Simulation summary

| Compound | Symmetry | Case | Functional | Remark | Result | measured |
|---|---|---|---|---|---|---|
| wurtzite-structure Al0.75Sc0.25N containing 8.33 at.% calcium and 8.33 at.% titanium relative to total cations | - | zero external stress, random alloy modelled by one Al28Sc12Ti4Ca4N48 SQS | LDA | not checked against measurements | cell length a 3.287 Å; c-axis length 4.927 Å | - |
| InTaSe2 | P-6m2 | - | r²SCAN | the lattice has imaginary phonons at 295 K in one or more functionals | cell length a 3.433 Å; unit cell dimension c 9.359 Å | - |
| perovskite polymorph of BaTiO3 | - | (001) epitaxial film at a biaxial misfit strain of -2%, P4mm phase, pseudocubic axes chosen so that a ≤ b | PBEsol | not checked against measurements | a-axis length 3.910 Å; unit-cell dimension b 3.910 Å; cell length c 4.114 Å; formula-unit volume 62.91 Å^3; average inter-octahedral bond angle at the shared anions 173.3 ° | - |
| B1-phase AlN with Er occupying 50% of cation sites | - | zero external stress, random alloy modelled by one Al24Er24N48 SQS | r²SCAN | not checked against measurements | cell length a 4.589 Å | - |
| layered hexagonal AlN doped with 25 cat% Sc, held flat | - | wz (0001) in-plane lattice, ε_∥ = +3%, 1 SQS, Al36Sc12N48 | LDA | not checked against measurements | cell length a 3.299 Å; c-axis length 4.280 Å | - |
| layered hexagonal (held flat) ZnO with Mg on 50% of the cation sites | - | clamped to the wurtzite phase's (0001) plane at +3% biaxial strain, one quasi-random Zn24Mg24O48 cell | PBEsol | not checked against measurements | cell length a 3.352 Å; c-axis length 4.460 Å | - |
| wz-ZnO with Sc and compensating vacancies on 4.17% and 2.08% of the cation lattice sites, respectively | - | zero external stress, random alloy modelled by one Zn45Sc2O48 SQS | LDA | - | cell length a 3.205 Å; c-axis length 5.115 Å | - |
| wz-AlN with O impurities on 6.25% of anion lattice sites, compensated by vacancies on 2.08% of cation lattice sites | - | (0001) epilayer, biaxial strain ε_∥ = +3%, cell contents Al47N45O3 | r²SCAN | not checked against measurements | cell length a 3.201 Å; c-axis length 4.876 Å | - |
| rutile TiO2 with 1 Al for Ti and 1 Ta for Ti in 8 formula units | - | lowest arrangement found, (110) film at -2% biaxial strain, space group Cm, the ideal rutile cell's axes a ≤ b | r2SCAN+rVV10 | not checked against measurements; for one orientation of the dopants | a-axis length 4.562 Å; unit-cell dimension b 4.562 Å; cell length c 2.898 Å; formula-unit volume 30.14 Å^3; largest departure of a unit-cell angle from 90° 1.5 ° | - |
| wurtzite-structure AlN containing 16.7 at.% zinc and 16.7 at.% silicon relative to total cations | - | (0001) film, +3% epitaxial strain, one Al32Zn8Si8N48 SQS supercell | r²SCAN | not checked against measurements | cell length a 3.196 Å; c-axis length 4.920 Å | - |
| anatase TiO2 with 1 Al for Ti and 1 V for Ti in 8 formula units | - | lowest arrangement found, stress-free, space group P-42m, the ideal anatase cell's axes a ≤ b | LDA | not checked against measurements | a-axis length 3.705 Å; unit-cell dimension b 3.705 Å; cell length c 9.430 Å; formula-unit volume 32.37 Å^3 | - |
| Ca3Au | Pnma | unit cell chosen so that c < a < b | r²SCAN | - | cell length a 7.775 Å; unit cell dimension b 9.922 Å; unit cell dimension c 6.828 Å | a = 7.795, b = 10, c = 6.78 Å (diffraction, on the paper's own axes) |
| wurtzite ZnO with Se on 4.17% of the anion sites | - | stress-free, Zn48O46Se2 cell | PBEsol | not checked against measurements | cell length a 3.257 Å; c-axis length 5.260 Å | - |
| layered Sr-doped Pca2₁ HfO2, Sr on 6.25% of cation sites filling adjacent cation planes ⊥ b in turn, with compensating vacancies on 3.12% of O sites | - | Hf30Sr2O62 supercell, zero stress | PBEsol | not checked against measurements | cell length a 5.254 Å; cell length b 5.025 Å; c-axis length 5.090 Å | - |
| anatase TiO2 supercell of 8 formula units with 2 La and 1 W substituting for Ti | - | lowest-energy config. found, stress σ = 0, s.g. P1, ideal anatase axes a ≤ b | r2SCAN+rVV10 | not checked against measurements; the anatase cell is probably only metastable; the anatase cell is partly reconstructed | a-axis length 3.796 Å; unit-cell dimension b 3.929 Å; cell length c 10.830 Å; formula-unit volume 39.65 Å^3; largest departure of a unit-cell angle from 90° 10.2 ° | - |
| Li2AuSn2 | I41/amd | - | r²SCAN | - | cell length a 4.581 Å; unit cell dimension c 19.763 Å | - |
| polar orthorhombic (Pca21) ZrO2 with Nd on 6.25% of the cation sites and compensating vacancies on 1.56% of the O sites | - | (001) film at +2% biaxial strain, one quasi-random Zr30Nd2O63 cell | LDA | not checked against measurements | cell length a 5.339 Å; cell length b 5.140 Å; c-axis length 5.001 Å | - |
| 4-formula-unit SrTiO3 perovskite supercell with 3 Ba substituted for Sr | - | lowest arrangement found, (110) film at +2% biaxial strain, space group Pm, pseudocubic axes a ≤ b | PBEsol | not checked against measurements; for one orientation of the dopants | a-axis length 3.987 Å; unit-cell dimension b 3.987 Å; cell length c 4.045 Å; formula-unit volume 64.26 Å^3; average inter-octahedral bond angle at the shared anions 170.9 °; largest departure of a unit-cell angle from 90° 1.7 ° | - |
| wurtzite AlN with Hf on 6.25% of the cation sites and compensating vacancies on 2.08% of the cation sites | - | stress-free, one quasi-random Al44Hf3N48 cell | PBEsol | not checked against measurements | cell length a 3.147 Å; c-axis length 5.002 Å | - |
| Dy-doped wurtzite AlN with Dy on 25% of cation sites | - | zero external stress, random alloy modelled by one Al36Dy12N48 SQS | HSE06 | not checked against measurements | cell length a 3.286 Å; c-axis length 5.134 Å | - |
| Hf0.5Zr0.5O2:(La,Ta) in the polar Pca2₁ phase, on 6.25% and 6.25% of cation sites respectively | - | (001) film, 0% epitaxial strain, one Hf14Zr14La2Ta2O64 SQS supercell | PBEsol | not checked against measurements | cell length a 5.263 Å; cell length b 5.072 Å; c-axis length 5.092 Å | - |
| Ag0.75Au0.25 (fcc, random solid solution) | - | - | r²SCAN | - | unit cell parameter a 4.108 Å; mean Ag-Ag bond length 2.904 Å; mean nearest-neighbour Ag-Au distance 2.904 Å; mean Au-Au bond length 2.916 Å | - |
| Lu-doped wurtzite AlN with Lu on 8.33% of cation sites | - | (0001) film, +1% epitaxial strain, one Al44Lu4N48 SQS supercell | r2SCAN+rVV10 | not checked against measurements | cell length a 3.188 Å; c-axis length 4.973 Å | - |
| polar orthorhombic Hf0.5Zr0.5O2 containing Si on 6.25% of cation sites and uncompensated V_O on 3.12% of O sites | - | zero external stress, random alloy modelled by one Hf15Zr15Si2O62 SQS | r²SCAN | not checked against measurements; the polar phase is strongly distorted | cell length a 5.281 Å; cell length b 5.043 Å; c-axis length 5.054 Å | - |
| Zn-doped rocksalt GaN with 6.25% cation substitution and charge-compensating vacancies on 2.08% of the nitrogen sites | - | zero external stress, random alloy modelled by one Ga45Zn3N47 SQS | PBEsol | not checked against measurements | cell length a 4.233 Å | - |
| wurtzite Al0.67Sc0.33N in which Ca replaces 2.08% of the cations and O replaces 2.08% of the anions | - | zero external stress, random alloy modelled by one Al31Sc16CaN47O SQS | HSE06 | not checked against measurements | cell length a 3.279 Å; c-axis length 4.989 Å | - |
| wurtzite GaN with Ca on 12.5% of the cation sites and compensating vacancies on 4.17% of the N sites | - | stress-free, one quasi-random Ga42Ca6N46 cell | r2SCAN+rVV10 | not checked against measurements | cell length a 3.245 Å; c-axis length 5.201 Å | - |
| Al-doped polar orthorhombic ZrO2 (Pca2₁) with Al on 12.5% of cation sites and charge-compensating vacancies on 3.12% of O sites | - | zero external stress, random alloy modelled by one Zr28Al4O62 SQS | r2SCAN+rVV10 | not checked against measurements; the polar phase is strongly distorted | cell length a 5.243 Å; cell length b 5.027 Å; c-axis length 5.060 Å | - |
| AuTe2I | Pmma | a > c > b | r²SCAN | without dispersion, so weakly bound layers or chains may lie too far apart | cell length a 12.984 Å; unit cell dimension b 4.094 Å; unit cell dimension c 4.810 Å | a = 12.579, b = 4.056, c = 4.741 Å (diffraction, on the paper's own axes) |
| anatase-phase TiO2 in which cerium replaces 1 of the titanium atoms in 8 formula units | - | stress-free, space group Cm, the ideal anatase cell's axes a ≤ b | PBEsol | not checked against measurements; functionals give different space groups | a-axis length 3.766 Å; unit-cell dimension b 3.846 Å; cell length c 10.077 Å; formula-unit volume 36.49 Å^3; largest departure of a unit-cell angle from 90° 0.1 ° | - |
| rock salt AlN with Mg on 4.17% of the cation sites and V on 2.08% of the cation sites | - | stress-free, one quasi-random Al45Mg2VN48 cell | r2SCAN+rVV10 | not checked against measurements | cell length a 4.048 Å | - |
| wz-Al0.75Sc0.25N with Si and compensating vacancies on 6.25% and 2.08% of the cation lattice sites, respectively | - | (0001) film, -2% epitaxial strain, one Al32Sc12Si3N48 SQS supercell | PBEsol | not checked against measurements | cell length a 3.154 Å; c-axis length 5.087 Å | - |